Simulation summary

Q: What does r2SCAN give for indium oxide (space group C2/m) (remark: without LO-TO splitting)?
A: The top zone-centre optical mode is 647 cm^-1.
Experimentally, In2O3 (cubic bixbyite, Ia-3) has a highest zone-centre phonon of 628 cm⁻¹ (powder, 300 K, Raman scattering).